DFT results

When Nb2O5 (phase not stated) is measured, the density is 4.55 g/cm³. r²SCAN predicts that R-Nb2O5 has an a-axis lattice constant of 12.90 Å, a lattice parameter b of 3.824 Å, a lattice constant c of 3.982 Å, a mass density of 4.496 g/cc, a mean NN distance of 1.855 Å and a β angle of the conventional unit cell of 90.70 deg.
r²SCAN gives ZrRu2Si (space group Fm-3m) (at a pressure of 6 GPa) an a-axis lattice constant of 6.131 Å, a mass density of 9.264 g/cc, a mean NN distance of 2.655 Å, a minimum distance from Ru to its nearest neighbors of 2.655 Å, a maximum distance from Ru to its first-shell neighbors of 2.655 Å and a volume change of -2.366 %.
In the lab, LuSF (P4/nmm) shows a = 3.694, c = 6.808 Å (293 K, powder X-ray diffraction). In the lab, LuSF (hexagonal β, P63/mmc) shows a density of 6.73 g/cm³ (X-ray density). HSE predicts that LuSF (space group P4/nmm) has an a-axis lattice constant of 3.699 Å, a lattice constant c of 6.776 Å, a mass density of 8.096 g/cc, a mean NN distance of 2.527 Å and an average bond length from Lu to its 4 closest atoms of 2.413 Å.
HSE gives Sr3CaO4 (space group Pm-3m) an a-axis lattice constant of 5.087 Å, a mass density of 4.629 g/cc, a mean NN distance of 2.543 Å, a minimum distance from Ca to its nearest neighbors of 2.543 Å and a maximum distance from Ca to its first-shell neighbors of 2.543 Å.